Q: What does r2SCAN meta-GGA give for Al$_2$YErO$_6$ (Pmc2$_1$)?
A: The volume per atom is 10 Å^3/atom.

Q: What does r2SCAN meta-GGA give for SnCdAsP (I2$_1$2$_1$2$_1$)?
A: The volume per atom is 27 Å^3/atom.

Task: estimate the r2SCAN+rVV10 result for Gd3ScO6 (Cmc21).
Answer: volume per atom 14 Å^3/atom

Q: What does r2SCAN meta-GGA give for W2C (I4/mcm)?
A: The volume per atom is 12 Å^3/atom.

As measured, AgYBaTe3 (Cmcm) has a volume of 31.42 Å³/atom (diffraction).
Q: What does r2SCAN+rVV10 give for AgYBaTe$_3$ (Cmcm)?
A: The volume per atom is 32 Å^3/atom.

Q: What does r2SCAN0 give for HfK$_2$F$_6$ (C2/c)?
A: The volume per atom is 14 Å^3/atom.

Q: What does r2SCAN meta-GGA give for RbYTe2 (P63/mmc)?
A: The volume per atom is 38 Å^3/atom.

Task: estimate the r2SCAN meta-GGA result for LiNpSb2 (P4/nmm).
Answer: volume per atom 25 Å^3/atom

Q: What does r2SCAN meta-GGA give for Tc$_5$Si (C2/m)?
A: The volume per atom is 14 Å^3/atom.

Q: What does r2SCAN meta-GGA give for CoGe$_2$ (Fm$\bar{3}$m)?
A: The volume per atom is 15 Å^3/atom.

Task: estimate the r2SCAN meta-GGA result for CdNa$_7$ (Fm$\bar{3}$m).
Answer: volume per atom 33 Å^3/atom

Q: What does r2SCAN meta-GGA give for Hf2GaN (P63/mmc)?
A: The volume per atom is 15 Å^3/atom.

Q: What does r2SCAN meta-GGA give for Tl$_2$IrMg$_6$ (P$\bar{6}$2m)?
A: The volume per atom is 21 Å^3/atom.

When YAg (Pm-3m) is measured, the volume is 23.70 Å³/atom (diffraction).
Task: estimate the r2SCAN+rVV10 result for YAg (Pm-3m).
Answer: volume per atom 23 Å^3/atom

Q: What does r2SCAN meta-GGA give for MoLiN$_2$ (R3m)?
A: The volume per atom is 10 Å^3/atom.

Q: What does r2SCAN meta-GGA give for Nb2S (P4/nmm)?
A: The volume per atom is 18 Å^3/atom.

Q: What does r2SCAN+rVV10 give for BiSbTe$_3$ (P2/m)?
A: The volume per atom is 34 Å^3/atom.

Q: What does r2SCAN meta-GGA give for Al$_3$AuNb$_2$ (P6$_3$/mmc)?
A: The volume per atom is 16 Å^3/atom.

Task: estimate the r2SCAN meta-GGA result for ordered Ta$_{0.5}$Nb$_{0.5}$O$_2$ (C2/m).
Answer: volume per atom 14 Å^3/atom

Q: What does r2SCAN meta-GGA give for Pt$_3$Pa (P6$_3$/mmc)?
A: The volume per atom is 18 Å^3/atom.

Q: What does HSE06 hybrid DFT give for AlMg$_2$AgS$_4$ (I$\bar{4}$2m)?
A: The volume per atom is 22 Å^3/atom.

Task: estimate the r2SCAN meta-GGA result for CoBa$_3$O$_5$ (P4/ncc).
Answer: volume per atom 17 Å^3/atom

Task: estimate the r2SCAN meta-GGA result for TmHgO (P4/nmm).
Answer: volume per atom 19 Å^3/atom

Q: What does HSE06+D3 give for ScInS3 (Cmc21)?
A: The volume per atom is 21 Å^3/atom.

Task: estimate the r2SCAN meta-GGA result for TiScN$_2$ (C2/m).
Answer: volume per atom 10 Å^3/atom

Q: What does r2SCAN meta-GGA give for MgSb$_4$Se$_7$ (P$\bar{3}$m1)?
A: The volume per atom is 27 Å^3/atom.

Task: estimate the r2SCAN meta-GGA result for orthorhombic CuSrO$_2$.
Answer: volume per atom 14 Å^3/atom

Task: estimate the r2SCAN+rVV10 result for RbLaSiC$_4$N$_8$ (I$\bar{4}$).
Answer: volume per atom 16 Å^3/atom

Q: What does r2SCAN meta-GGA give for YMn2O6 (P-31m)?
A: The volume per atom is 11 Å^3/atom.

In experiments on RbAu3Se2 (P-3m1), the volume is 28.17 Å³/atom (diffraction).
Q: What does r2SCAN+rVV10 give for RbAu3Se2 (P-3m1)?
A: The volume per atom is 28 Å^3/atom.

In experiments on GaZnBaF7 (P21/c), the volume is 13.11 Å³/atom (295 K, diffraction).
Task: estimate the r2SCAN0 result for GaZnBaF$_7$ (P2$_1$/c).
Answer: volume per atom 13 Å^3/atom

Task: estimate the optB86b-vdW result for SbI$_3$Br$_2$Cl$_6$ (P$\bar{1}$).
Answer: volume per atom 33 Å^3/atom